At the CHGNet 0.3.0 (machine-learned potential) level, a 2D sheet of WSeTe (ε_biax = -1% in plane) shows a lowest optical phonon at the zone centre (negative if imaginary) of 89.63 cm⁻¹.
At the PBE level, Ge₇S₃Se₄ (space group R3m, No. 160) (R3m configuration, 43% heteroatomic pairs) shows a volume of 23 Å³/atom.
At the GFN1-xTB (tight binding) level, W3MoS8 (space group P-6m2) shows a theoretical smallest direct gap of 1.075 eV. When Mo0.25W0.75S2 (alloy, P63/mmc) is measured, the band gap is 2.27 eV (1 layer, 300 K, scanning tunnelling spectroscopy).
According to SevenNet-0 (machine-learned potential), Ba2TiPbO6 (space group P4/mmm) (at 2.5 GPa) has a volume of 14 Å³/atom.
At the r²SCAN+D3(BJ) level, ordered Al₂S₁.₅Se₁.₅ (space group P2/m, No. 10) shows a mean electron effective mass of 0.31 m_e.
At the rSCAN level, Ag2Ga (space group P-62m) shows a volume of 17 Å³/atom.
At the PBE level, CdSc2Te4 (space group I-4) (-1.5% uniaxial strain along [001]) shows an energy relative to the unstrained cell of 0.338 meV/atom and a uniaxial stress, positive in tension of -0.162 GPa.
At the PET-OMat-S+D3(BJ) (machine-learned potential) level, zinc-blende aluminum phosphide (space group F4̄3m, No. 216) shows a Vickers hardness (empirical estimate) of 7.196 GPa, a longitudinal speed of sound in a polycrystal of 7.985 km/s, a transverse speed of sound in a polycrystal of 4.480 km/s and an elastic Debye temperature of 544.4 K. In experiments on it, the microindentation hardness is 5.5 GPa and the Debye temperature is 687 K (300 K).
At the r²SCAN+rVV10 level, rock-salt CdTe (space group Fm-3m) shows a volume of 28 Å³/atom. In the lab, CdTe (F-43m) shows a volume of 34.01 Å³/atom (diffraction).
At the PBEsol level, Ti₃SrBa₂O₉ (space group P4mm, No. 99) shows a mean electron effective mass of 0.58 m_e.
At the LDA level, InAgCl₄ (space group C2/m, No. 12) (remark: without LO-TO splitting) shows a highest zone-center phonon frequency of 293 cm-1.
At the PBE level, Al₅NP₄ (space group Imm2, No. 44) (remark: doubtful) shows a static dielectric constant of 12.